KLaSi4 in Pmmm, (100) biaxial strain, ε = +2% by GGA-PBE -> mean atomic volume 23.7 Å³ per atom
Pb2Mn2Te5 in P-3m1 by r²SCAN+rVV10 -> net magnetization 0.91 Bohr magnetons per atom
Nb2PtNiSi2 in R-3m, cell parameters taken from Nb2CoNiSi2 by GGA-PBE -> N(E) within ~0.2 eV of EF 0.691 states/eV per atom
otavite (CdCO3), (10-10) biaxial strain, ε = -3.6% by PBEsol+D3(BJ)-ATM (remark: without LO-TO splitting) -> highest-frequency Γ mode without LO–TO splitting 1413 cm⁻¹; vs experimental value: unstrained CdCO3 (R-3c): highest zone-centre phonon = 1393 cm⁻¹ (powder, Raman at ambient conditions)
HfZr2N3 in P21/m, +1.5% uniaxial strain along [100] by GGA-PBE -> mean atomic volume 12.1 Å³ per atom
AlB3N4 in P-4m2, (110) biaxial strain, ε = +3% by r²SCAN -> me* 0.47 m₀
NiMn2Se4 in Fd-3m, +0.75% [001] uniaxial strain by GGA-PBE (remark: doubtful) -> ρ_calc 5.899 g/cm^3, average nearest-neighbour interatomic distance 2.378 Å, min. Mn–1NN distance 2.518 Å, d_max from Mn to its first coordination shell 2.527 Å, average Poisson strain -0.207 %
NiCu in Pm-3m, pressurized to 12 GPa by r²SCAN -> net magnetization 0.13 Bohr magnetons per atom
BaSrZr2O6 in R3m by GGA-PBEsol -> ΔEf -3.38 eV/atom
Si6GeSn5 in Cm by PET-OMat-S (machine-learned potential) -> bulk elastic modulus 47 GPa
BaPbFeBiO6 in F-43m, FM by GGA-PBEsol -> net magnetization 0.30 Bohr magnetons per atom
TaAl in P-6m2 by EAM (force field) (remark: doubtful: it relaxed to a cell whose proportions differ from the given one's by over 8%) -> minimum optical phonon frequency ω_min at the Γ point (imaginary modes negative) -39.06 cm⁻¹
ZnAl2 in I4/mmm, pressurized to 4 GPa by GGA-PBE (remark: without LO-TO splitting) -> highest-frequency Γ mode without LO–TO splitting 292 cm⁻¹
GeO2 in Pnma by GGA-PBEsol -> me* 0.38 m₀
anatase TiO2, optimized from the anatase prototype by PBEsol0 -> calculated Eg 4.32 eV; vs experimental value: band gap = 3.2 eV (anatase, bulk value)
D022 NbAl3 by MACE-MPA-0 (machine-learned potential) -> mean atomic volume 15.5 Å³ per atom